[DFT-r2SCAN] antifluorite potassium selenide, (001) biaxial strain, ε = +1.5%: calculated minimum direct energy gap = 2.597 eV
[MACE-MPA-0+D3(BJ) (machine-learned potential)] tetragonal PbYGaO4 (No. 107): lowest zone-centre optic mode frequency (negative when imaginary) = 56.88 1/cm
[DFT-HSE06] monoclinic HfZrSi2O8 (No. 6), constrained to the HfZrTi2O8 lattice: calculated VBM–CBM gap = 5.76 eV
[GFN1-xTB (tight binding)] W3MoS8 (P-6m2), +1.5% shear strain between [1-100] and [0001]: electron band mass = 0.89 m_0
[optB88-vdW] tetragonal CaMgSn2 (No. 123): E_f = -0.48 eV/atom
[HSE06@PBE] monoclinic InGaBN3 (No. 8): calculated minimum direct energy gap = 2.282 eV
[DFT-PBE] 2H-SiC (P63mc): relative energy vs. the Imm2 polymorph = -597.0 meV/atom
[HSE06@PBE] cubic SnSe2O6 (No. 205), +1.5% strain along [001], no Poisson relaxation: calculated minimum direct energy gap = 4.656 eV
[PET-OMat-S (machine-learned potential)] tetragonal MgSnSTe (No. 123), 1.5 GPa: average volume per atom = 25.4 Å3/atom
[DFT-HSE06] tetragonal Sr2ZrVO6 (No. 123), (001) biaxial strain, ε = +1.5%: magnetization M = 0.10 Bohr magnetons per atom
[DFT-r2SCAN] monoclinic TaNb4N5 (No. 8), (001) biaxial strain, ε = -3%: calculated VBM–CBM gap = 0.00 eV
[DFT-r2SCAN] rhombohedral Fe2Co4TlGa (No. 166): largest on-site spin moment = 3.023 μB
[DFT-PBEsol] HfNb2N3 (P-3m1): calculated density = 10.45 g/cm3, mean distance to the closest neighbouring atom = 2.203 Å, a-axis length = 3.121 Å, lattice parameter c = 7.654 Å, average distance from the Nb site to its 6 nearest neighbors = 2.206 Å
[DFT-PBEsol] monoclinic Ga3ScO6 (No. 8): average distance from the Sc site to its 4 nearest neighbors = 2.005 Å
[DFT-PBEsol] wurtzite AlSb (P63mc), -1% biaxial strain in the (10-10) plane: average volume per atom = 28.7 Å3/atom; vs observed: unstrained AlSb (F-43m): volume 28.86 Å³/atom (diffraction)
[DFT-PBE] rhombohedral YGaAl2O6 (No. 155) (remark: doubtful): harmonic mean of the directional hole effective masses = 0.802 m_0
[LAK] trigonal In2AlSb3 (No. 156), +1% [11-20] uniaxial strain: average volume per atom = 35.3 Å3/atom
[DFT-PBEsol] SbSe2 (C2/c): Se-site bond distance averaged over the first neighbor shell = 2.725 Å
[MACE-MPA-0 (machine-learned potential)] rhombohedral InGaPSb (No. 160), (0001) biaxial strain, ε = -1.5%: lowest zone-centre optic mode frequency (negative when imaginary) = 47.08 1/cm
[DFT-PBEsol] trigonal CdZnTe2 (No. 156): single-crystal elastic constant C33 = 87.55 GPa, single-crystal elastic constant C44 = 15.02 GPa
[PET-OMat-S (machine-learned potential)] CaCu5-type ThCo5: average volume per atom = 14.0 Å3/atom; vs observed: volume 14.43 Å³/atom (diffraction)
[DFT-PBE] monoclinic MgMnOSe (No. 6): magnetization M = 0.00 Bohr magnetons per atom
[DFT-r2SCAN] cobalt pentlandite (Co9S8), -3% [001] uniaxial strain: near-Fermi-level density of states (DOS, window half-width ≈ 0.4 eV) = 0.408 states/eV per atom, energy relative to the unstrained structure = 8.735 meV/atom, uniaxial normal stress (compression negative) = -6.965 GPa
[DFT-PBE] trigonal LaYAl2O6 (No. 164): single-crystal elastic constant C13 = 136.7 GPa, single-crystal elastic constant C33 = 256.3 GPa, single-crystal elastic constant C44 = 112.8 GPa